First-principles data

Compound & Symmetry & Case & Method & Remark & Result & lab value \\
\hline
Ga1 In2 P2 Sb1 & I-4m2 & at 2 GPa & GGA-PBEsol & - & V/N 25.4 Å³/atom & - \\
Sc4As3Se & Cmmm & - & r²SCAN & without LO-TO splitting & top zone-centre optical mode 274 cm⁻¹ & - \\
ordered Sn$_{0.25}$Si$_{0.25}$Ge$_{0.5}$ & P3m1 & +4.5% uniaxial strain along [1-100], other dimensions held & HSE & - & elastic strain energy 20.44 meV atom⁻¹; uniaxial stress (tension positive) 5.206 GPa & - \\
Cu4 Ni1 Rh2 & I4/mmm & - & r²SCAN & - & V/N 13.4 Å³/atom & - \\
Cs1 F6 Ga1 Sn1 & P1 & -1.2% uniaxial strain along [001] & GGA-PBEsol & doubtful & mean NN distance 2.055 Å; min. F–1NN distance 1.847 Å & - \\
Ag1 La1 Y4 & P4/mmm & - & HSE & - & V/N 31.7 Å³/atom & - \\
Ca1 Ir2 Zr1 & P4/mmm & - & AM05 & - & V/N 18.4 Å³/atom & - \\
Ta3Co4Rh & Cmmm & - & r²SCAN & - & V/N 13.3 Å³/atom & - \\
1T-niobium disulfide & - & - & r2SCAN+D3(BJ) & - & a 3.371 Å; unit-cell edge length c 5.892 Å; mass per unit volume 4.498 g/cc; mean NN distance 2.473 Å; mean S–neighbor distance (3 nearest neighbors) 2.473 Å & NbS2 (P-3m1): a = 3.42, c = 5.938 Å (film, 293 K, synchrotron powder XRD); NbS2 (phase not stated): density = 4.4 g/cm³ \\
Cu2Sb & Fm-3m & - & r²SCAN & - & ΔE$_f$ 0.15 eV atom⁻¹ & Cu2Sb (P4/nmm): formation enthalpy = -11.7 kJ/mol (298 K) \\
Ga2 Ge1 O4 & Ama2 & +2% biaxial strain in the (010) plane & GGA-PBEsol & - & lowest optical phonon frequency at Γ (imaginary shown as negative) 40.28 cm⁻¹; one-third of the trace of the high-frequency dielectric tensor 3.903; long-wavelength index of refraction (isotropic average) 1.976 & - \\
Ca1 In3 & Fm-3m & - & GGA-PBEsol & - & ΔE$_f$ -0.25 eV atom⁻¹ & - \\
BaCN2 & R-3m & +1% biaxial strain in the (0001) plane & HSE & - & strain perpendicular to the (0001) plane -0.787 % & - \\
Al1 Pt3 & P-6m2 & on the lattice of Au3Al & WC & - & N(E) within ~0.2 eV of E$_F$ 0.582 states/eV per atom & - \\
Na3RbAg2Bi2 & Pm & - & MN15-L & - & computed E$_{gap}$ 0.30 eV & - \\
NbWRu6Si4 & I4/mmm & -0.5% uniaxial strain along [001] & r²SCAN & - & lowest optical phonon frequency at Γ (imaginary shown as negative) 51.92 cm⁻¹ & - \\
Cu2 Mg1 Se1 Si1 Te3 & Cm & - & r2SCAN+SOC & - & directional harmonic mean hole mass ⟨1/m$_h$*⟩⁻¹ 0.272 m_0 & - \\
Al1 In1 Se4 Sr1 & P4/nbm & - & r²SCAN & - & total (electronic + ionic) dielectric constant 9.3 & - \\
Hf2RuN3 & I4/mmm & - & DFT-LDA & - & N(E) within ~0.2 eV of E$_F$ 0.351 states/eV per atom & - \\
PtNiAl2 & I-4m2 & - & r²SCAN & - & intrinsic resistivity at 300 K 10.6 micro-ohm cm & - \\
ordered InP$_{0.4}$As$_{0.4}$Sb$_{0.2}$ & Cm & - & HISS+SOC & - & computed smallest direct gap 0.800 eV; directional harmonic mean hole mass ⟨1/m$_h$*⟩⁻¹ 0.124 m_0 & - \\
Al2 B3 P2 Sb3 & R3m & - & r2SCAN+SOC & - & ΔE$_f$ -0.08 eV atom⁻¹ & - \\
Cs2 Pb1 S4 Zn2 & C2/m & - & RS-DDH & - & computed E$_{gap}$ 2.72 eV & - \\
CuIn4AlSe8 & P-42m & - & DD-r2SCANH & - & computed smallest direct gap 1.453 eV & - \\